| Compound | Symmetry | Case | Functional | Remark | Result | expt. |
|---|---|---|---|---|---|---|
| tetragonal ordered Mg<sub>0.25</sub>Hg<sub>0.75</sub>S | No. 121 | - | HSE06 hybrid DFT | - | theoretical smallest direct gap 1.337 eV | - |
| cubic CsRbS | No. 216 | - | DFT (PBEsol) | - | volume 40 Å³ per atom | - |
| orthorhombic Cu<sub>4</sub>MgTi | No. 65 | - | r2SCAN meta-GGA | - | density of states within about 0.2 eV of the Fermi level 0.408 states/eV per atom | - |
| orthorhombic Mg<sub>2</sub>OS | No. 59 | (001) in-plane biaxial strain of +1.6% | r²SCAN+D3(BJ) | - | volume 14 Å³ per atom | - |
| Hg4S3Te | Cm | - | rVV10 | doubtful: it includes the strain energy of another functional's geometry | formation energy -0.1 eV per atom | - |
| rock-salt zinc sulfide | - | - | PET-MAD-S 1.6 (machine-learned potential) | without LO-TO splitting | highest zone-center phonon frequency 101 cm⁻¹ | ZnS (F-43m): highest zone-centre phonon = 278 cm⁻¹ (at 16 K, by Raman scattering) |
| tetragonal yttrium oxyfluoride | No. 129 | +1.5% shear, axes [110] and [001] | PET-OMat-S (machine-learned potential) | - | energy relative to the unstrained cell 0.268 meV/atom; shear stress 0.426 GPa | - |
| orthorhombic ordered GaAs<sub>0.5</sub>Sb<sub>0.5</sub> | No. 25 | - | PET-MAD-S 1.6 (machine-learned potential) | - | formation energy -0.3 eV per atom | - |